Crystal	Space group	Case	measured	Method	Result
tetragonal CsHI2	I4/mcm, tetragonal	uniaxially strained by -1.5% along [100], zero transverse strain	-	RS-DDH	calculated smallest valence-to-conduction band gap at the same k-point 5.957 eV
orthorhombic BaSr2Zn4	Immm, orthorhombic	-	-	DFT-r2SCAN	average volume per atom 30 Å3/atom
3R-GaSe	-	+1.5% uniaxial strain parallel to [11-20]	GaSe (phase not stated): hole mass = 0.5 m_e (density-of-states, approximate value, p-type, Hall constant); unstrained GaSe (R3m): band gap = 2.0 eV	HSE06+D3	calculated smallest valence-to-conduction band gap at the same k-point 1.750 eV; directionally averaged hole effective mass (harmonic mean) 0.344 mₑ
CoPd	Pmma	+3% biaxial strain in the (001) plane, other dimensions held	unstrained CoPd (alloy, Fm-3m): saturation moment per atom = 1.165 μB (magnetic induction)	DFT-PBEsol	net magnetic moment μ 1.1 μB per atom